Calculated properties

Compound	Space group	System	lab value	Theory	Result
ordered HfTe1.5S1.5	-	2D sheet, under +1% of biaxial strain in its plane	-	GGA-PBEsol	lattice parameter a 3.713 Å; lattice constant b 5.962 Å; vertical height h between the lowest and highest atoms 6.391 Å
Pt5SSe7Te2	Cm	Cl substituting for Se (site 7 of 7), 7.14% Cl	-	PBE+D3(BJ)	lattice parameter a 20.82 Å; lattice constant b 3.803 Å; c lattice constant 8.265 Å; mean dopant-site bond length (CN = 3) 2.617 Å; ΔV/V (per-atom volumes) 0.677 %
hcp gold	-	-	a = 2.9, c = 4.88 Å (diffraction)	GGA-PBEsol	lattice parameter a 2.847 Å; c lattice constant 4.853 Å
Ta2ZrN3	No. 189	-	-	GGA-PBE	lattice parameter a 5.286 Å; c lattice constant 2.954 Å; crystallographic density Dx 11.50 g/cm3; mean NN distance 2.156 Å; separation of the closest pair of atoms 2.143 Å
Sn3Ge4SeTe6	Cm	Ga substituting for Ge (site 1 of 4), 1 in 12	-	r²SCAN	lattice parameter a 7.854 Å; lattice constant b 4.251 Å; c lattice constant 24.92 Å; mean dopant-site bond length (CN = 6) 3.073 Å; ΔV/V (per-atom volumes) -0.319 %
SnGe2Si7	Cm	-	-	GGA-PBE	lattice parameter a 6.905 Å; lattice constant b 3.987 Å; c lattice constant 16.46 Å
LaIrSi3	No. 107	-	a = 4.282, c = 9.839 Å	GGA-PBE	lattice parameter a 4.298 Å; c lattice constant 9.895 Å; crystallographic density Dx 7.545 g/cm3; mean NN distance 2.550 Å; separation of the closest pair of atoms 2.393 Å
Ta3NbC3Si	Immm	-	-	r²SCAN	lattice parameter a 4.647 Å; lattice constant b 4.685 Å; c lattice constant 9.247 Å
LaRhSi3	No. 107	-	a = 4.269, c = 9.836 Å (BaNiSn3-type tetragonal, 300 K, powder X-ray diffraction)	r²SCAN	lattice parameter a 4.272 Å; c lattice constant 9.863 Å
Pd3Ni4Ge4Si	No. 42	Zn_Pd defect (site 1 of 2), 1 in 6	-	r²SCAN	lattice parameter a 7.530 Å; lattice constant b 7.543 Å; c lattice constant 11.70 Å; mean dopant-site bond length (CN = 9) 2.627 Å; ΔV/V (per-atom volumes) 0.762 %
FeCoNi2	Cm	-	-	GGA-PBEsol	lattice parameter a 4.252 Å; lattice constant b 2.454 Å; c lattice constant 8.215 Å; crystallographic density Dx 9.131 g/cm3; mean NN distance 2.447 Å; avg. distance from Fe to its 12 NNs 2.468 Å
Mo3ReSe8	No. 25	-	-	PBE+D3(BJ)	lattice parameter a 3.254 Å; lattice constant b 12.75 Å; c lattice constant 5.674 Å
tungsten sulfoselenide	No. 187	P_S defect, 1 in 8	-	PBE+D3(BJ)	lattice parameter a 3.226 Å; c lattice constant 12.28 Å; mean dopant-site bond length (CN = 3) 2.430 Å; ΔV/V (per-atom volumes) -0.787 %
ordered Ge0.75Si0.25	No. 186	P_Ge defect (next to 4 Ge), 1 in 24	-	GGA-PBEsol	lattice parameter a 3.953 Å; c lattice constant 12.91 Å; mean dopant-site bond length (CN = 4) 2.413 Å; ΔV/V (per-atom volumes) -0.527 %
Al3S4	No. 141	Ga_Al defect (6-fold site), 1 in 12	-	GGA-PBEsol	lattice parameter a 7.109 Å; c lattice constant 9.982 Å; mean dopant-site bond length (CN = 6) 2.555 Å; ΔV/V (per-atom volumes) 0.991 %
Zr2Ta5C7	No. 2	W_Ta defect (site 1 of 3), 1 in 10	-	GGA-PBEsol	lattice parameter a 3.172 Å; lattice constant b 5.500 Å; c lattice constant 9.526 Å; mean dopant-site bond length (CN = 6) 2.233 Å; ΔV/V (per-atom volumes) -0.537 %
Ta2NbN3	No. 187	P_N defect (next to 3 Nb and 3 Ta), 1 in 12	-	GGA-PBE	lattice parameter a 2.993 Å; c lattice constant 8.796 Å; mean dopant-site bond length (CN = 6) 2.356 Å; ΔV/V (per-atom volumes) 3.974 %
WMoS4	P-6m2	Cl substituting for S (next to 3 Mo), 6.25% Cl	-	r²SCAN+D3(BJ)	lattice parameter a 3.176 Å; c lattice constant 12.36 Å; mean dopant-site bond length (CN = 3) 2.528 Å; ΔV/V (per-atom volumes) 0.449 %
GeTeSe	-	2D sheet	-	GGA-PBE	lattice parameter a 3.716 Å; lattice constant b 6.537 Å; mean NN distance 2.674 Å; vertical height h between the lowest and highest atoms 3.534 Å; avg. distance from Te to its 3 NNs 2.793 Å
MnFePdNi	No. 99	-	-	GGA-PBEsol	lattice parameter a 2.673 Å; c lattice constant 7.026 Å; crystallographic density Dx 9.124 g/cm3; mean NN distance 2.529 Å; separation of the closest pair of atoms 2.480 Å
GdInN2	No. 166	-	-	GGA-PBE	lattice parameter a 3.483 Å; c lattice constant 16.26 Å
chromium(III) oxychloride	-	Sn_Cr defect in a sheet, 1 in 8	-	GGA-PBEsol	lattice parameter a 3.250 Å; lattice constant b 3.843 Å; vertical height h between the lowest and highest atoms 5.284 Å; mean dopant-site bond length (CN = 4) 2.268 Å; relative change in area per atom 3.076 %
GaAlN2	P3m1	Mn substituting for Al (site 1 of 2), 1 in 8	-	GGA-PBE	lattice parameter a 3.183 Å; c lattice constant 10.29 Å; mean dopant-site bond length (CN = 4) 1.984 Å; ΔV/V (per-atom volumes) 0.785 %
ordered Zr0.25Ti0.75Si2	No. 38	-	-	r²SCAN	lattice parameter a 7.172 Å; lattice constant b 3.573 Å; c lattice constant 13.92 Å
Ge4Si	Cm	Ga substituting for Ge (site 1 of 8), 1 in 24	-	GGA-PBE	lattice parameter a 6.979 Å; lattice constant b 4.030 Å; c lattice constant 16.66 Å; mean dopant-site bond length (CN = 4) 2.470 Å; ΔV/V (per-atom volumes) 0.105 %
TaSiC2	No. 160	N_C defect (next to 3 Si and 1 Ta), 1 in 14	-	GGA-PBE	lattice parameter a 3.192 Å; c lattice constant 16.77 Å; mean dopant-site bond length (CN = 4) 1.991 Å; ΔV/V (per-atom volumes) -0.787 %
CuAl2-type chromium diantimonide	-	-	CrSb2 (loellingite, Pnnm): density 7.25 g/cm³ (80 K)	GGA-PBE	lattice parameter a 6.517 Å; c lattice constant 5.752 Å; crystallographic density Dx 8.034 g/cm3; mean NN distance 2.842 Å; separation of the closest pair of atoms 2.842 Å
magnesium silicon nitride	No. 156	-	MgSiN2 (Pna21): density 3.12 g/cm³ (X-ray density, X-ray powder diffraction)	GGA-PBEsol	lattice parameter a 3.086 Å; c lattice constant 5.272 Å; crystallographic density Dx 3.071 g/cm3; mean NN distance 1.785 Å; average distance from Si to the nearest atom 1.641 Å
titanium dioxide	No. 62	-	TiO2 (rutile, P42/mnm): density 4.26 g/cm³ (white pigment)	GGA-PBEsol	lattice parameter a 5.908 Å; lattice constant b 3.716 Å; c lattice constant 8.996 Å; crystallographic density Dx 2.685 g/cm3; mean NN distance 1.821 Å; separation of the closest pair of atoms 1.766 Å
ordered Ge0.375Si0.625	No. 160	Bi_Ge defect (site 2 of 3), 1 in 12	-	GGA-PBEsol	lattice parameter a 3.924 Å; c lattice constant 38.45 Å; mean dopant-site bond length (CN = 4) 2.650 Å; ΔV/V (per-atom volumes) 1.976 %
TaMoSe4	No. 187	Cl_Se defect (next to 3 Mo), 1 in 16	-	PBE+D3(BJ)	lattice parameter a 3.359 Å; c lattice constant 12.32 Å; mean dopant-site bond length (CN = 3) 2.481 Å; ΔV/V (per-atom volumes) -1.344 %
rutile-type manganese(II) fluoride	-	-	a = 4.87, c = 3.28 Å (rutile)	r²SCAN	lattice parameter a 4.867 Å; c lattice constant 3.298 Å